Simulation summary

As measured, Ag3SI (Pm-3m) has a volume of 23.39 Å³/atom (diffraction). When antiperovskite silver sulfide iodide (space group Pm-3m, No. 221) is calculated with PET-OMAD-S+D3(BJ) (machine-learned potential), the mean atomic volume is 22.0 A^3/atom. When TiW (space group Cmmm, No. 65) (under uniaxial strain of +1.5% in the [010] direction) is calculated with WC, the electronic density of states near the Fermi level (within about 0.2 eV) is 1.325 states/eV per atom and the Fermi velocity averaged over the Fermi surface is 4.191 10⁵ m/s. When MgCuO2 (space group P-6m2) is calculated with DFT (PBE), the ΔHf is -1.59 eV atom⁻¹. We ran DFT (PBEsol) on SnSi7C8 (space group Cm) and found that its reciprocal of the direction-averaged inverse hole effective mass is 0.685 m₀. Experimentally, ZrCo2 (Fd-3m) has a density of 8.46 g/cm³. We ran DFT (PBE) on C15 ZrCo2 (space group Fd-3m, No. 227) (↑↓↑↓ spin stacking of (001) planes) and found that its crystallographic density Dx is 8.494 g/cc and its ⟨dNN⟩ is 2.576 Å. We ran PET-OMat-S (machine-learned potential) on titanium orthosilicate (space group Pmma, No. 51) (+1.5% (001) biaxial strain) and found that its mean atomic volume is 21.0 A^3/atom. When unstrained BaTiO3 (R3m) is measured, the volume is 12.84 Å³/atom (diffraction). We ran rigid-ion Morse (force field) on rhombohedral BTO (+2% (0001) biaxial strain) (remark: doubtful) and found that its mean atomic volume is 13.2 A^3/atom. When PbSi3C4 (space group P3m1, No. 156) is calculated with DFT (PBE) (remark: doubtful), the static dielectric constant is 12.9.